First-principles data

AlSeCl in Pmmn, at 1 GPa; DD-r²SCANH; calculated direct gap Eg,dir 2.910 eV
Cs2AlInC4O12 in No. 2; r2SCAN; calculated direct gap Eg,dir 4.497 eV
B20 ruthenium monosilicide, +2.4% [110] uniaxial strain, lateral dimensions fixed; HSE06; calculated direct gap Eg,dir 0.844 eV; strain energy 9.536 meV per atom; uniaxial stress (+ tensile, − compressive) 9.627 GPa [observed: unstrained RuSi (P213): band gap = 0.26 eV (electrical transport)]
C10H8BrSb3O2 in No. 11; r²SCAN+rVV10; calculated direct gap Eg,dir 0.475 eV
LuScGa2O6 in No. 147; DD-RSH-CAM; calculated direct gap Eg,dir 5.820 eV
hafnium titanate (HfTiO4) in No. 119; DD-PBE0; calculated direct gap Eg,dir 4.232 eV
Ruddlesden-Popper Sr2TiO4 in I4/mmm, +4.5% uniaxial strain along [110]; HSE03; calculated direct gap Eg,dir 3.235 eV
CdPb3Zn2O6 in No. 35; rev-vdW-DF2; calculated direct gap Eg,dir 1.232 eV
BeHg3S4 in No. 160; HSE06; calculated direct gap Eg,dir 1.008 eV
Bi2SnO5 in No. 36; PBEsol; calculated direct gap Eg,dir 1.831 eV
Ga2AlN3 in No. 8, Cm atomic arrangement with 44% mixed pairs; r2SCAN; calculated direct gap Eg,dir 3.035 eV [observed: Ga2AlN3 (alloy, P63mc): band gap = 4.09 eV (film, photoluminescence peak)]
ScB4N5 in No. 82; HSE06; calculated direct gap Eg,dir 5.222 eV; mh* (harmonic average over directions) 1.522 m₀